{"compound": "Zr5Si3C", "space_group": "P6_3/mcm, #193", "method": "r2SCAN", "calculated bandgap energy [eV]": 0.00}
{"compound": "ZnTlLiSe2", "space_group": "P3m1, #156", "method": "r2SCAN", "enthalpy of formation [eV/atom]": -0.88}
{"compound": "CrNiKF6", "space_group": "F-43m, #216", "method": "r2SCAN", "net magnetization [μB per atom]": 0.56}
{"compound": "TaGaO4", "space_group": "Pc, #7", "method": "DD-r2SCANH with spin-orbit coupling", "calculated bandgap energy [eV]": 5.56, "lab value": "TaGaO4 (P2/c): band gap = 4.61 eV (powder, diffuse reflectance)"}
{"compound": "Li5Ga2Al3O10", "space_group": "C2/m", "method": "r2SCAN", "net magnetization [μB per atom]": 0.00}
{"compound": "MgZnSe2", "space_group": "Pmc21", "method": "HSE06", "calculated bandgap energy [eV]": 2.96}
{"compound": "RuCoP", "space_group": "F-43m, #216", "method": "r2SCAN", "crystal density [g/cc]": 8.35, "signed distance to the hull of all other phases (positive above) [meV per atom]": 90, "cohesive energy [eV/atom]": 5.20, "density of states at the Fermi energy [per eV per atom]": 1.07}
{"compound": "Tl2La", "space_group": "Imma, #74", "method": "r2SCAN", "enthalpy of formation [eV/atom]": -0.44}
{"compound": "FeBa3O5", "space_group": "Ibam, #72", "method": "r2SCAN", "volume per atom [Å^3/atom]": 17.3}
{"compound": "MoO3", "space_group": "Cmcm", "method": "r2SCAN+U", "volume per atom [Å^3/atom]": 13.9, "lab value": "MoO3 (Pnma): volume = 12.68 Å³/atom (293 K, diffraction)"}
{"compound": "HfTa4Si", "space_group": "P3m1", "method": "r2SCAN", "volume per atom [Å^3/atom]": 17.6}
{"compound": "Gd2FeCoI", "space_group": "P63/mmc", "method": "r2SCAN", "crystal density [g/cc]": 7.47, "signed distance to the hull of all other phases (positive above) [meV per atom]": 20, "cohesive energy [eV/atom]": 4.28, "density of states at the Fermi energy [per eV per atom]": 0.34}
{"compound": "MgS", "space_group": "F-43m", "method": "the Bethe-Salpeter equation (on r2SCAN's bands)", "lowest singlet exciton binding energy from the Bethe–Salpeter equation [eV]": 0.283, "energy of the first bright exciton relative to the lowest singlet exciton [meV]": 0.000, "total oscillator strength f_tot of the first bright exciton [per nm³]": 4.39, "lowest bright exciton oscillator strength for optimally polarised light [per nm³]": 4.4, "exciton singlet–triplet splitting [meV]": 35.5}
{"compound": "AcTeF", "space_group": "P-6m2, #187", "method": "r2SCAN+rVV10", "enthalpy of formation [eV/atom]": -3.17}
{"compound": "InBiCs2I6", "space_group": "I4/m, #87", "method": "HSE06", "calculated smallest direct band-gap energy E_g,dir [eV]": 0.96}
{"compound": "L10 TiGa", "space_group": "P4/mmm", "method": "r2SCAN", "volume per atom [Å^3/atom]": 15.4}
{"compound": "Cu2YKP2", "space_group": "P6_3/mmc, #194", "method": "HSE06", "calculated bandgap energy [eV]": 0.00}
{"compound": "ZrMg2Br6", "space_group": "P3m1, #156", "method": "r2SCAN", "ion-clamped dielectric constant (r²SCAN)": 5.63}
{"compound": "CuSO4", "space_group": "Cmcm, #63", "method": "r2SCAN", "enthalpy of formation [eV/atom]": -1.20, "lab value": "CuSO4 (orthorhombic, Pnma): formation enthalpy = -1.333 eV/atom"}
{"compound": "VO", "space_group": "C2/m, #12", "method": "r2SCAN+U", "crystal density [g/cc]": 5.53, "lab value": "VO (rock salt, Fm-3m): density = 5.55 g/cm³ (298.15 K, highly defective lattice, about 15% below X-ray density, pyknometry)"}
{"compound": "Hf5Sc2O13", "space_group": "P1, #1", "method": "PBE", "enthalpy of formation [eV/atom]": -3.44}
{"compound": "Pd3BrCl5", "space_group": "P-1, #2", "method": "r2SCAN+rVV10", "volume per atom [Å^3/atom]": 23.6}
{"compound": "Au2Er7Te2", "space_group": "Imm2, #44", "method": "PBE", "remark": "4f moments left out", "net magnetization [μB per atom]": 0.00}
{"compound": "SnCs2S3", "space_group": "C2/m, #12", "method": "HSE06 with spin-orbit coupling", "calculated bandgap energy [eV]": 3.52}
{"compound": "Fe2MgF6", "space_group": "Cmmm, #65", "method": "r2SCAN+U", "volume per atom [Å^3/atom]": 11.8}
{"compound": "AgCs2AsI6", "space_group": "P-3m1, #164", "method": "HSE06", "calculated smallest direct band-gap energy E_g,dir [eV]": 2.31}
{"compound": "ScYCs2O4", "space_group": "Cmc2_1, #36", "method": "PBE", "volume per atom [Å^3/atom]": 24.7}
{"compound": "CdEuO2", "space_group": "R-3m, #166", "method": "r2SCAN+U", "energy of the trivalent state relative to the divalent state [eV per ion]": 0.30, "relative volume decrease for the 2+ → 3+ valence transition [%]": -10.0}
{"compound": "SnCo13La6", "space_group": "I4/mcm, #140", "method": "r2SCAN", "enthalpy of formation [eV/atom]": -0.13}
{"compound": "tolbachite (CuCl2)", "method": "r2SCAN+rVV10", "crystal density [g/cc]": 3.50, "signed distance to the hull of all other phases (positive above) [meV per atom]": -156, "lab value": "density = 3.4 g/cm³ (monoclinic, 298 K)"}
{"compound": "SnAu2Li", "space_group": "P6_3/mmc, #194", "method": "r2SCAN", "shear modulus μ [GPa]": 25, "modulus of elasticity [GPa]": 67}
{"compound": "FePa2Si3", "space_group": "Imm2, #44", "method": "r2SCAN", "enthalpy of formation [eV/atom]": -0.52}